Relaxed structures from a DFT study of interstitial Si in GeSe (Pnma)

They can include metastable forms and reference structures, such as a clean host or a free molecule. Learned potentials proposed many of the starting structures, and made any amorphous part.

A periodic cell (Ge24Se24Si, charge -2), relaxed in r2SCAN+rVV10 with forces of up to 0.16 eV/Å left:
49
Lattice="0 -3.7969 -9.0978 0 -11.3908 0 -10.9665 0 -4.5489" pbc="T T T"
Se -9.54 -12.176 -11.585
Se -9.366 -4.826 -11.643
Se -9.386 -8.495 -11.531
Ge -7.066 -12.316 -11.184
Ge -6.93 -8.539 -10.871
Ge -6.939 -4.726 -10.949
Si -7.805 -2.806 -9.759
Ge -1.481 -8.57 -9.55
Ge -1.311 -4.837 -9.609
Se -7.236 -10.451 -9.248
Se -7.178 -6.617 -9.208
Se -3.607 -12.397 -8.976
Se -3.928 -8.603 -8.961
Se -3.726 -4.772 -8.935
Ge -9.604 -6.631 -8.576
Ge -9.933 -2.84 -8.558
Ge -9.622 -10.405 -8.529
Se -6.344 -2.693 -8.069
Ge -4.096 -10.546 -7.283
Ge -4.124 -6.676 -7.265
Ge -3.774 -2.877 -7.207
Se -9.282 -4.712 -6.956
Se -9.3 -12.33 -6.901
Se -9.252 -8.487 -6.845
Se -1.606 -10.445 -6.744
Se -1.622 -6.714 -6.715
Se -1.293 -2.91 -6.719
Ge -6.775 -4.717 -6.435
Ge -6.833 -12.293 -6.328
Ge -6.792 -8.465 -6.075
Ge -1.118 -12.378 -5.043
Ge -1.295 -8.58 -5.046
Ge -1.234 -4.79 -4.984
Se -7.092 -2.886 -4.652
Se -3.779 -4.776 -4.565
Se -3.714 -12.392 -4.518
Se -3.804 -8.611 -4.519
Se -7.137 -6.584 -4.451
Se -7.198 -10.273 -4.362
Ge -9.642 -6.54 -4.199
Ge -9.58 -2.888 -4.22
Ge -9.688 -10.378 -4.121
Ge -4.256 -6.685 -2.89
Ge -4.35 -2.882 -2.917
Ge -4.115 -10.524 -2.821
Se -1.643 -10.494 -2.187
Se -1.76 -6.632 -2.22
Se -1.862 -2.899 -2.129
Ge -1.219 -8.511 -0.587

A periodic cell (Ge24Se24Si, charge -1, atomic moments summing to 0.6 μB), relaxed in r2SCAN+rVV10 with forces of up to 0.14 eV/Å left:
49
Lattice="0 -3.7969 -9.0978 0 -11.3908 0 -10.9665 0 -4.5489" pbc="T T T"
Se -9.545 -12.195 -11.557
Se -9.415 -4.821 -11.638
Se -9.389 -8.491 -11.54
Ge -7.068 -12.274 -11.181
Ge -6.926 -8.522 -10.895
Ge -7.003 -4.746 -10.933
Si -7.774 -2.767 -9.757
Ge -1.444 -8.586 -9.563
Ge -1.317 -4.816 -9.603
Se -7.227 -10.442 -9.283
Se -7.181 -6.605 -9.213
Se -3.631 -12.393 -8.999
Se -3.899 -8.613 -8.981
Se -3.741 -4.781 -8.981
Ge -9.621 -6.639 -8.574
Ge -9.628 -10.393 -8.547
Ge -9.911 -2.839 -8.493
Se -6.372 -2.706 -8.038
Ge -4.112 -10.546 -7.306
Ge -4.138 -6.684 -7.299
Ge -3.787 -2.883 -7.261
Se -9.299 -12.302 -6.896
Se -9.227 -8.492 -6.864
Se -9.281 -4.733 -6.932
Se -1.621 -10.451 -6.737
Se -1.645 -6.704 -6.724
Se -1.32 -2.905 -6.73
Ge -6.768 -4.721 -6.387
Ge -6.853 -12.268 -6.28
Ge -6.765 -8.465 -6.079
Ge -1.152 -12.366 -5.053
Ge -1.298 -8.58 -5.048
Ge -1.249 -4.805 -5.018
Se -3.775 -4.774 -4.553
Se -7.109 -2.851 -4.629
Se -3.705 -12.408 -4.504
Se -3.799 -8.612 -4.515
Se -7.197 -10.296 -4.393
Se -7.151 -6.6 -4.435
Ge -9.66 -6.561 -4.174
Ge -9.603 -2.884 -4.229
Ge -9.717 -10.38 -4.111
Ge -4.207 -6.687 -2.877
Ge -4.241 -2.899 -2.871
Ge -4.11 -10.523 -2.818
Se -1.637 -10.491 -2.197
Se -1.723 -6.642 -2.223
Se -1.773 -2.905 -2.146
Ge -1.225 -8.527 -0.583

A periodic cell (Ge24Se24Si, charge -1, net moment 1 μB), relaxed in HSE06:
49
Lattice="0 -3.7969 -9.0978 0 -11.3908 0 -10.9665 0 -4.5489" pbc="T T T"
Se -9.553 -12.191 -11.555
Se -9.413 -4.828 -11.633
Se -9.391 -8.479 -11.528
Ge -7.08 -12.255 -11.184
Ge -6.929 -8.523 -10.893
Ge -7.005 -4.754 -10.947
Si -7.781 -2.752 -9.769
Ge -1.427 -8.591 -9.558
Ge -1.313 -4.814 -9.614
Se -7.242 -10.444 -9.283
Se -7.2 -6.595 -9.221
Se -3.615 -12.405 -8.996
Se -3.883 -8.617 -8.987
Se -3.726 -4.783 -8.977
Ge -9.621 -6.641 -8.56
Ge -9.627 -10.394 -8.544
Ge -9.902 -2.833 -8.484
Se -6.388 -2.709 -8.035
Ge -4.098 -10.548 -7.32
Ge -4.128 -6.692 -7.306
Ge -3.785 -2.89 -7.265
Se -9.304 -12.305 -6.89
Se -9.23 -8.501 -6.853
Se -9.28 -4.723 -6.939
Se -1.622 -10.454 -6.73
Se -1.643 -6.689 -6.733
Se -1.315 -2.911 -6.734
Ge -6.779 -4.722 -6.377
Ge -6.866 -12.262 -6.265
Ge -6.775 -8.466 -6.069
Ge -1.17 -12.367 -5.06
Ge -1.312 -8.57 -5.058
Ge -1.25 -4.812 -5.025
Se -3.761 -4.777 -4.558
Se -7.126 -2.849 -4.626
Se -3.695 -12.403 -4.515
Se -3.797 -8.629 -4.522
Se -7.219 -10.285 -4.377
Se -7.165 -6.603 -4.428
Ge -9.663 -6.549 -4.159
Ge -9.609 -2.89 -4.224
Ge -9.715 -10.379 -4.098
Ge -4.19 -6.695 -2.897
Ge -4.218 -2.898 -2.886
Ge -4.1 -10.532 -2.82
Se -1.63 -10.483 -2.194
Se -1.721 -6.642 -2.218
Se -1.759 -2.914 -2.149
Ge -1.22 -8.524 -0.577

A periodic cell (Ge24Se24Si, charge -2), relaxed in HSE06:
49
Lattice="0 -3.7969 -9.0978 0 -11.3908 0 -10.9665 0 -4.5489" pbc="T T T"
Se -9.549 -12.172 -11.587
Se -9.357 -4.831 -11.642
Se -9.387 -8.48 -11.524
Ge -7.083 -12.304 -11.176
Ge -6.94 -4.723 -10.955
Ge -6.937 -8.539 -10.859
Si -7.82 -2.796 -9.754
Ge -1.312 -4.834 -9.617
Ge -1.47 -8.572 -9.549
Se -7.24 -10.455 -9.241
Se -7.192 -6.602 -9.21
Se -3.597 -12.405 -8.976
Se -3.914 -8.618 -8.966
Se -3.712 -4.767 -8.926
Ge -9.604 -6.635 -8.567
Ge -9.937 -2.837 -8.565
Ge -9.615 -10.404 -8.522
Se -6.348 -2.699 -8.063
Ge -4.088 -10.551 -7.298
Ge -4.115 -6.688 -7.279
Ge -3.767 -2.874 -7.209
Se -9.274 -4.7 -6.978
Se -9.301 -12.343 -6.91
Se -9.252 -8.49 -6.832
Se -1.613 -10.435 -6.745
Se -1.626 -6.703 -6.726
Se -1.284 -2.92 -6.71
Ge -6.79 -4.711 -6.414
Ge -6.845 -12.296 -6.32
Ge -6.798 -8.463 -6.072
Ge -1.136 -12.371 -5.058
Ge -1.306 -8.57 -5.054
Ge -1.235 -4.806 -4.988
Se -3.766 -4.771 -4.574
Se -7.103 -2.875 -4.639
Se -3.701 -12.397 -4.528
Se -3.805 -8.632 -4.525
Se -7.213 -10.257 -4.351
Se -7.15 -6.594 -4.44
Ge -9.648 -6.526 -4.187
Ge -9.586 -2.892 -4.222
Ge -9.688 -10.378 -4.112
Ge -4.231 -6.688 -2.918
Ge -4.326 -2.884 -2.929
Ge -4.106 -10.54 -2.829
Se -1.641 -10.49 -2.187
Se -1.76 -6.637 -2.206
Se -1.854 -2.903 -2.127
Ge -1.214 -8.516 -0.579

A periodic cell (Ge24Se24Si, charge -1, net moment 1 μB), relaxed in DD-RSH-CAM:
49
Lattice="0 -3.7969 -9.0978 0 -11.3908 0 -10.9665 0 -4.5489" pbc="T T T"
Se -9.553 -12.191 -11.553
Se -9.411 -4.827 -11.63
Se -9.391 -8.479 -11.527
Ge -7.072 -12.253 -11.192
Ge -6.992 -4.755 -10.95
Ge -6.92 -8.523 -10.895
Si -7.79 -2.751 -9.772
Ge -1.422 -8.59 -9.553
Ge -1.305 -4.814 -9.611
Se -7.243 -10.446 -9.284
Se -7.195 -6.597 -9.217
Se -3.616 -12.403 -8.997
Se -3.888 -8.618 -8.992
Se -3.727 -4.784 -8.982
Ge -9.629 -6.64 -8.561
Ge -9.638 -10.396 -8.545
Ge -9.918 -2.834 -8.479
Se -6.392 -2.709 -8.034
Ge -4.107 -10.546 -7.317
Ge -4.138 -6.692 -7.305
Ge -3.79 -2.892 -7.267
Se -9.303 -12.304 -6.884
Se -9.28 -4.724 -6.932
Se -9.231 -8.501 -6.849
Se -1.619 -10.455 -6.733
Se -1.643 -6.69 -6.736
Se -1.314 -2.912 -6.741
Ge -6.771 -4.724 -6.375
Ge -6.858 -12.259 -6.263
Ge -6.764 -8.465 -6.07
Ge -1.157 -12.368 -5.06
Ge -1.302 -8.571 -5.057
Ge -1.239 -4.812 -5.023
Se -3.76 -4.777 -4.565
Se -7.124 -2.85 -4.62
Se -3.693 -12.404 -4.519
Se -3.797 -8.629 -4.528
Se -7.216 -10.284 -4.372
Se -7.162 -6.602 -4.423
Ge -9.671 -6.548 -4.162
Ge -9.617 -2.888 -4.226
Ge -9.726 -10.379 -4.099
Ge -4.198 -6.694 -2.897
Ge -4.229 -2.9 -2.887
Ge -4.107 -10.532 -2.819
Se -1.626 -10.484 -2.197
Se -1.721 -6.64 -2.221
Se -1.761 -2.913 -2.149
Ge -1.212 -8.524 -0.576

A periodic cell (Ge24Se24Si, charge -2), relaxed in DD-RSH-CAM:
49
Lattice="0 -3.7969 -9.0978 0 -11.3908 0 -10.9665 0 -4.5489" pbc="T T T"
Se -9.547 -12.171 -11.584
Se -9.357 -4.829 -11.638
Se -9.39 -8.48 -11.522
Ge -7.072 -12.298 -11.186
Ge -6.93 -4.728 -10.957
Ge -6.928 -8.54 -10.862
Si -7.826 -2.792 -9.762
Ge -1.303 -4.834 -9.615
Ge -1.465 -8.572 -9.545
Se -7.241 -10.458 -9.239
Se -7.187 -6.606 -9.205
Se -3.596 -12.405 -8.977
Se -3.918 -8.617 -8.969
Se -3.713 -4.768 -8.93
Ge -9.612 -6.633 -8.569
Ge -9.948 -2.838 -8.556
Ge -9.625 -10.405 -8.524
Se -6.353 -2.698 -8.065
Ge -4.096 -10.55 -7.295
Ge -4.124 -6.687 -7.276
Ge -3.772 -2.877 -7.208
Se -9.275 -4.704 -6.967
Se -9.303 -12.34 -6.901
Se -9.254 -8.489 -6.829
Se -1.61 -10.436 -6.749
Se -1.624 -6.705 -6.729
Se -1.283 -2.921 -6.718
Ge -6.78 -4.713 -6.412
Ge -6.84 -12.29 -6.315
Ge -6.787 -8.464 -6.074
Ge -1.125 -12.372 -5.057
Ge -1.297 -8.571 -5.053
Ge -1.225 -4.806 -4.986
Se -3.765 -4.771 -4.581
Se -7.102 -2.876 -4.633
Se -3.701 -12.397 -4.532
Se -3.805 -8.631 -4.531
Se -7.148 -6.593 -4.437
Se -7.211 -10.258 -4.344
Ge -9.657 -6.526 -4.19
Ge -9.595 -2.89 -4.223
Ge -9.699 -10.377 -4.113
Ge -4.241 -6.687 -2.918
Ge -4.338 -2.886 -2.932
Ge -4.112 -10.539 -2.827
Se -1.636 -10.491 -2.19
Se -1.76 -6.636 -2.21
Se -1.855 -2.902 -2.129
Ge -1.206 -8.516 -0.579
